Calculated properties

Crystal & Symmetry & System & Theory & Remark & Result & measured \\
\hline
TaNb₂CN₂ & Imm2, no. 44 & (0 1 0) slab, 6.6 Å thick film & DFT (PBE) & - & mean density of states in a window of roughly ±0.2 eV centred on E_F 0.563 states/eV per atom & - \\
cubic titanium hydride & - & W atom occupying a Ti lattice site (W(Ti)), sublattice concentration 1/16 & DFT (PBEsol) & - & substitution energy 2.01 eV & - \\
chalcopyrite silver indium telluride & - & - & DFT (PBEsol) & - & shear modulus (VRH average) 14.47 GPa; Hill Young's modulus E_H 39.16 GPa; elastic stiffness constant C11 56.28 GPa; elastic stiffness constant C12 38.69 GPa; elastic stiffness constant C13 38.77 GPa; elastic stiffness constant C33 55.91 GPa & - \\
Heusler FeCo₂In & Fm-3m, no. 225 & (1 1 0) slab, 8.3 Å thick film & PW91 & - & magnetic moment 1.34 μB/atom & - \\
manganese aluminate spinel & - & - & r2SCAN meta-GGA & - & max. atomic spin moment m_s 3.944 Bohr magnetons & ordered moment 3.7 μB (spinel, for Mn, neutron diffraction) \\
half-Heusler lithium zinc arsenide & - & - & DFT (PBEsol) & - & cell parameter a 5.882 Å; mass density 4.806 g cm⁻³; ⟨d_NN⟩ 2.547 Å; avg. distance from As to its 8 NNs 2.547 Å & a = 5.91 Å (C1), density 4.58 g/cm³ (zincblende) \\
MnBi₂Te₄ & - & neutral Bi on the Te site (Bi(Te)) (next to 3 Mn) in a sheet, in-plane strain ε_xx = ε_yy = +0.8%, 28 atoms per cell, elemental reference states & DFT (PBEsol) & - & E_form 1.01 eV & - \\
TiMoSi₂ & P2₁/m, no. 11 & (0 1 0) slab, 4.0 Å thick film & DFT-LDA & - & surface energy σ 2.20 J m-2 & - \\
InGaAl₂O₆ & R3, no. 146 & - & DFT (PBE) & - & elastic stiffness constant C13 96.86 GPa; elastic stiffness constant C33 306.2 GPa; elastic stiffness constant C44 88.72 GPa & - \\
Ta2VC3 & Immm & (010) surface, 10.9 Å film & DFT (PBE) & - & mean density of states in a window of roughly ±0.2 eV centred on E_F 0.439 states/eV per atom & - \\
ordered In₀.₅Al₀.₅P & R3m, no. 160 & neutral Al vacancy (V(Al)) (site 2 of 4), periodic cell with 48 atoms & DFT (PBE) & doubtful: the moment doesn't fit the electron count, so bands are partly filled on this k-mesh & theoretical largest eigenvalue gap in the neighborhood of the Fermi level 0.858 eV; theoretical gap between the highest occupied and lowest unoccupied levels 0.000 eV & In0.5Al0.5P (alloy, F-43m): smallest direct gap 2.69 eV (film, 5 K) \\
Mg₃Lu & Pm-3m, no. 221 & - & DFT-LDA & - & volume per atom 23.0 Å3/atom & - \\
MnFeP₂ & Pmn2₁, no. 31 & (0 1 0) slab, 15.5 Å thick film & r2SCAN meta-GGA & - & magnetic moment 0.73 μB/atom & - \\
TiAu₄ & I4/m, no. 87 & (0 0 1) slab, 4.0 Å thick film & DFT (PBE) & - & mean density of states in a window of roughly ±0.2 eV centred on E_F 0.711 states/eV per atom & - \\
NiHI & P63/mmc & (11-20) surface, 11.1 Å film & DFT (PBEsol) & doubtful: it includes the strain energy of another functional's geometry & surface energy σ 0.39 J m-2 & - \\
InGa₃Te₂Se₂ & P3m1, no. 156 & Al atom occupying an In lattice site (Al(In)), sublattice concentration 1/4 & PBE+D3(BJ) & - & theoretical largest eigenvalue gap in the neighborhood of the Fermi level 0.376 eV; theoretical gap between the highest occupied and lowest unoccupied levels 0.376 eV & - \\